Q: What does r2SCAN+D4 give for the (100) surface of Cs2TeCl4Br2 (space group I4/mmm) (15.1 Å film)?
A: The surface energy σ is 0.2 J m-2.

Q: What does SevenNet-l3i5 (machine-learned potential) give for Zr3CoSi2 (space group Pnma)?
A: The K0 is 140 GPa.

Task: estimate the r2SCAN meta-GGA result for TiNb5Co8Ag2 (space group P2/m).
Answer: near-Fermi-level density of states (DOS, window half-width ≈ 0.4 eV) 0.567 states/eV per atom, degree of spin polarisation around EF 43.08 % and highest spin moment of any atom 1.460 Bohr magnetons

Q: What does DFT (PBEsol) give for a Pd dopant on a Nb site in A15 triniobium tin (space group Pm-3n) (sublattice concentration 1/24)?
A: The near-Fermi-level density of states (DOS, window half-width ≈ 0.4 eV) is 0.969 states/eV per atom.

Q: What does HSE06 hybrid DFT give for a Pb2Sn2SeTe3(10-10) slab (space group R-3m) (film 6.4 angstroms in thickness)?
A: The electron affinity χ is 4.2 eV.

Q: What does DFT (PBEsol) give for a Pd dopant on an Ir site in Ir2Co3 (space group I4/mmm) (sublattice concentration 1/10)?
A: The near-Fermi-level density of states (DOS, window half-width ≈ 0.4 eV) is 1.229 states/eV per atom, the degree of spin polarisation around EF is -27.65 %, the net spin magnetisation per cell is 23.85 Bohr magnetons and the highest spin moment of any atom is 1.746 Bohr magnetons.

Q: What does SevenNet-0 (machine-learned potential) give for potassium hexabromoiridate(IV) (space group C2/m) (remark: without LO-TO splitting)?
A: The highest phonon wavenumber at q = 0 (without LO–TO splitting) is 192 cm-1.
Measurements on K2IrBr6 (Fm-3m) find a highest zone-centre phonon of 233 cm⁻¹ (295 K, infrared spectroscopy).

Task: estimate the SOGGA result for a PbMn2Cl6(10-11) slab (space group P-31m) (film 12.4 angstroms in thickness).
Answer: net magnetization 1.1 μB per atom